Calculated properties

- Al3As2Sb in Pm, neutral missing As atom (v_As) (site 1 of 4), 48-atom supercell: r²SCAN (remark: doubtful) total magnetization of the cell 0.500 Bohr magnetons, largest local magnetic moment (spin contribution) 0.064 Bohr magnetons
- Pt2CoGe4 in C2/m: GGA-PBEsol formation enthalpy -0.37 eV per atom
- BaLaGe2 in Cmcm: MACE-MPA-0 (machine-learned potential) bulk modulus K 35 GPa
- ordered Hf0.125Zr0.875N in P-6m2: r²SCAN unit-cell edge length a 3.181 Å, lattice parameter c 21.92 Å
- IrCoSi in P4/nmm, Ag substituting for Ir, 1 in 8: r²SCAN unit-cell edge length a 3.553 Å, lattice parameter c 5.844 Å, doped-site bond distance d_avg, averaged over the 9 nearest neighbours 2.665 Å, change in average atomic volume 1.071 %
- ZrSc2O in P63/mmc, (11-20) surface, 4.7 Å slab: HSE near-Fermi-level density of states (DOS, window half-width ≈ 0.2 eV) 0.922 states/eV per atom
- Ag3Cu2 in P4mm, (110) surface, 6.1 Å film: HSE calculated Eg 0.00 eV
- hexagonal GaInO3, substitutional Cr on the In site (Cr_In), 1 out of 6: HSE calculated HOMO-LUMO gap 2.994 eV, total magnetization of the cell 3 Bohr magnetons, largest local magnetic moment (spin contribution) 2.670 Bohr magnetons
- VTiHf2N4 in R-3m, (11-20) surface, 7.7 Å slab: HSE (remark: doubtful) work function φ 3.06 eV
- SnPt2Ca2 in C2/m, substitutional In on the Sn site (In_Sn), 1 out of 6: PET-OMat-S (machine-learned potential) energy of substitution 0.24 eV
- CuInTe2 in R3m, neutral Cu-on-In antisite, 28-atom cell, from the pure elements: SevenNet-l3i5 (machine-learned potential) ΔEf 0.68 eV
- LaPdGeP in P4/nmm, (100) surface, 8.3 Å film: r²SCAN average nearest-neighbor distance ⟨dNN⟩ 2.501 Å, separation of the film's two opposite outermost atomic planes 6.770 Å, closest atom–atom distance 2.317 Å
- MgCoGe in P4/nmm, Rh substituting for Co, 1 in 8: r²SCAN near-Fermi-level density of states (DOS, window half-width ≈ 0.4 eV) 0.514 states/eV per atom
- AlAgSiTe2Se2 in C2: GGA-PBEsol bulk modulus K 36 GPa
- AlTi17S18 in R3m: r²SCAN unit-cell edge length a 9.795 Å, lattice parameter c 19.32 Å
- Al3FeSi2 in I4cm, substitutional Mn on the Fe site (Mn_Fe), 1 out of 4: GGA-PBEsol energy of substitution 0.33 eV
- CrPO5 in P4/n: optPBE-vdW largest local magnetic moment (spin contribution) 1.003 Bohr magnetons
- CrFeSi in F-43m, In substituting for Si, 1 in 16: r2SCAN+rVV10 calculated HOMO-LUMO gap 0.000 eV
- Ta2Ir5RuSi4 in I4/mmm: r²SCAN V/N 13.8 Å³ per atom
- Al2Ag4La in I4/mmm: GGA-PBEsol lowest ω_opt(Γ) (< 0 if imaginary) 45.13 cm⁻¹
- Al7Mg4Ge in C2, two dopants in close proximity: r²SCAN unit-cell edge length a 5.933 Å, unit-cell parameter b 24.64 Å, lattice parameter c 5.894 Å, shortest Ge–Ge distance 2.966 Å
- CuAg3 in P4/mmm: r²SCAN near-Fermi-level density of states (DOS, window half-width ≈ 0.2 eV) 0.268 states/eV per atom, average vF 10.50 10⁵ m/s
- AlCu2Ba in P63/mmc, (10-10) surface, 11.1 Å slab: optPBE-vdW work function φ 3.09 eV
- spinel MgGa2O4 in Fd-3m: DD-RSH-CAM calculated Eg 6.74 eV
- TlLi2Cl3 in Immm, (010) surface, 12.8 Å slab: HISS calculated minimum direct band gap 4.941 eV
- AuTaHf in P4/nmm: r²SCAN formation enthalpy -0.35 eV per atom
- RhNb14Ta in P4/mmm, neutral antisite Ta on the Nb sublattice (Ta_Nb) (site 4 of 5), vs. pure elements, 32 atoms/cell: MACE-MPA-0 (machine-learned potential) ΔEf 0.07 eV
- Co2ScBSi in I4mm: PET-OMat-S (machine-learned potential) lowest ω_opt(Γ) (< 0 if imaginary) 199.2 cm⁻¹
- Mg2PN3 in Cmc21: PBEsol+SOC calculated maximum bandgap in the neighbourhood of the Fermi energy 3.680 eV, calculated HOMO-LUMO gap 3.680 eV [observed: optical gap = 5.0 eV (at an unstated temperature, by diffuse reflectance spectroscopy)]
- Zn5Mg2Te7 in Imm2, neutral missing Mg atom (v_Mg), 28-atom supercell: r²SCAN (remark: doubtful) total magnetization of the cell 0.081 Bohr magnetons
- PtY5S4 in I4/mmm: GGA-PBEsol C33 189.7 GPa, C44 31.01 GPa, Hill-averaged Poisson ratio 0.294, aggregate compressional wave velocity VP 5.107 km s⁻¹, polycrystalline transverse sound velocity 2.756 km s⁻¹, θD from elastic constants 331.4 K
- Pb6STe4Se in Cm: HSE (remark: doubtful: the cells may differ in a second way, such as a distortion that only some of them made, so their differences needn't come from the stated change) V/N 32.3 Å³ per atom